At the r2SCAN level, RuTa$_4$W$_3$ [Fmmm] shows an E$_{form}$ of -0.22 eV/atom.

At the PET-MAD-S 1.6 (machine-learned potential) level, PdSiS [Pca21] shows an E$_{form}$ of -0.54 eV/atom.

According to LDA, Y2Ga2Ge2N [I4/mmm] (remark: doubtful: it includes the strain energy of another functional's geometry) has an E$_{form}$ of -0.70 eV/atom.

At the SCAN+rVV10 level, C$_{22}$F$_{14}$ (perfluoropentacene) [C2/m] (remark: doubtful: it includes the strain energy of another functional's geometry) shows an E$_{form}$ of -0.62 eV/atom.

At the BLYP level, Al$_3$Au$_4$La [P4/mmm] (remark: doubtful: it includes the strain energy of another functional's geometry) shows an E$_{form}$ of -0.62 eV/atom.

At the PBEsol level, Rb2CsRuF6 [Fm-3m] shows an E$_{form}$ of -2.27 eV/atom.

According to SevenNet-l3i5 (machine-learned potential), Nb2Ti3Mo4 [P-3m1] has an E$_{form}$ of -0.18 eV/atom.

At the r2SCAN+D3(BJ) level, AlGaS$_3$ [R3m] shows an E$_{form}$ of -0.99 eV/atom.

According to MACE-MPA-0 (machine-learned potential), Ga4Si3GeO14 [R-3m] has an E$_{form}$ of -2.18 eV/atom.

According to PBEsol, Al$_2$O$_6$PbZr [R3] (ordered, space group R3, 23% unlike pairs) has an E$_{form}$ of -2.67 eV/atom.

At the r2SCAN level, AuGaNiTi [F-43m] shows an E$_{form}$ of -0.37 eV/atom.

At the HSE06 level, Ge$_4$Hf$_4$MoTaZr$_2$ [I4mm] shows an E$_{form}$ of -0.35 eV/atom.

According to HSE06, VCr2InB4 [Pmmm] has an E$_{form}$ of -0.17 eV/atom.

According to rev-vdW-DF2, AuSb$_2$Te$_4$ [P3m1] has an E$_{form}$ of 0.08 eV/atom.

At the PBEsol level, Co$_2$MnNi$_4$Pt [P4/mmm] shows an E$_{form}$ of -0.02 eV/atom.

According to MACE-MPA-0+D3(BJ) (machine-learned potential), δ-Gd$_6$O$_{12}$U has an E$_{form}$ of -3.71 eV/atom.

According to LDA, Y2IrPd3 [R-3m] (remark: doubtful: it includes the strain energy of another functional's geometry) has an E$_{form}$ of -0.76 eV/atom.

At the PET-OMAD-S (machine-learned potential) level, Hf$_8$W [I4/mmm] shows an E$_{form}$ of 0.15 eV/atom.

According to SevenNet-l3i5 (machine-learned potential), Cr$_7$Mo$_4$Ta$_2$V$_2$W [I-42m] has an E$_{form}$ of -0.04 eV/atom.

According to HSE06, Ge$_4$Ir$_8$Li$_3$Zn [I4/mmm] has an E$_{form}$ of -0.37 eV/atom.

According to AM05, Au$_3$BaNi$_2$ [P6/mmm] has an E$_{form}$ of -0.25 eV/atom.

At the PBEsol level, Bi$_2$PY$_3$ [P-3m1] shows an E$_{form}$ of -1.16 eV/atom.

According to mBEEF, LiAcFeH6 [P3m1] has an E$_{form}$ of -0.43 eV/atom.

At the PET-OMat-S+D3(BJ) (machine-learned potential) level, Cl$_6$Cs$_2$Np [Fm-3m] shows an E$_{form}$ of -2.15 eV/atom. As measured, Cl6Cs2Np (P-3m1) has a formation enthalpy of -1976 kJ/mol (298.15 K, selected value of the NEA critical review).